Computed values

Compound; Space group; System; Functional; Calculated band gap [eV]; experimental value
TaSiC2; R3m; -2.4% uniaxial strain along [1-100], other dimensions held; DFT-r2SCAN; 0.00; -
GeSi3C4; Cm; -1% biaxial strain in the (001) plane; GFN1-xTB (tight binding); 0.00; -
Cd2SnZnO4; Pm; +2.4% biaxial strain in the (001) plane; PBE+D3(BJ); 0.00; -
Ta4AsBr; P4mm; -; DFT-PBE; 0.00; -
Cu2InAlO4; C2/m; -; DFT-PBE; 0.82; -
PdSn4; No. 68; -1.5% biaxial strain in the (100) plane; DFT-PBE; 0.00; -
MoS2; -; sheet; DFT-PBE; 1.67; -
MgZnS2; No. 115; -; GW (G0W0@PBE); 4.00; -
titania-II; No. 60; -; r2SCANh; 3.83; TiO2 (Pbcn): optical gap = 3.18 eV (nanostructure, roughly, taken as an indirect gap, at an unstated temperature, by EELS and diffuse reflectance, on a nanocrystalline powder)
HfZrSnSe6; No. 156; on the lattice of HfZrTiSe6; rev-vdW-DF2; 0.00; -
NaCl-type strontium telluride; -; +0.8% biaxial strain in the (001) plane; GW (G0W0@PBE); 2.73; unstrained SrTe (Fm-3m): smallest direct gap = 3.6 eV (optical spectroscopy)
InNbO2S2; No. 65; -; AM05; 0.00; -
2H-CuInO2; P63/mmc; -; GW (G0W0@PBE); 1.51; -
BaPbZr2O6; No. 25; -; DFT-HSE06; 4.89; -
sodium metaborate; No. 14; -; DFT-HSE06; 6.11; -
TaNbP2; Pmm2; Pmm2 order with 12% unlike pairs; LAK; 0.00; -
Mo6SnS8 Chevrel phase; -; +1.6% uniaxial strain along [0001], other dimensions held; GFN1-xTB (tight binding); 0.00; unstrained Mo6SnS8 (Chevrel phase, rhombohedral, R-3): band gap = 0 eV (a metal, no gap)
KSbN2O8; No. 148; -3% biaxial strain in the (0001) plane; PBEsol+D3(BJ); 2.41; -
germanium carbide; No. 186; on the lattice of SiC; DFT-PBEsol; 2.19; -
K3TaO8; No. 121; -; HSE06@PBE; 5.59; -
alpha-quartz silicon dioxide; -; -; revPBE; 5.82; band gap = 8.9 eV (α-quartz)
WMo3S4Se4; No. 156; +3% uniaxial strain along [11-20]; HSE06@PBE; 0.91; -
W2S3Se; P-6m2; -; r2SCAN+rVV10; 0.98; -
Al4Se3S; No. 156; -; PBEsol0; 2.39; -
PtCu4; No. 166; +1% biaxial strain in the (0001) plane; DFT-r2SCAN; 0.00; -
Ge15Si; Pm; -3% uniaxial strain along [010]; GFN1-xTB (tight binding); 0.00; -
Ba2HfO4; No. 139; -; DFT-PBEsol; 3.39; -
C14 ScOs2; -; +1% uniaxial strain along [1-100]; DFT-r2SCAN; 0.00; unstrained ScOs2 (C14, P63/mmc): band gap = 0 eV (a metal, no gap)
Na3In3P2; No. 47; on the lattice of Na3Li3P2; DFT-PBEsol; 0.00; -
Ge2SeTe; -; sheet; HSE03; 0.80; -
Ba2ZrTiO6; Amm2; -3% biaxial strain in the (001) plane; DFT-PBEsol; 2.77; unstrained Ba2ZrTiO6 (alloy, Pm-3m): band gap = 3.3 eV (diffuse reflectance)
In5P4As; No. 82; -; HSE06@PBE; 0.88; -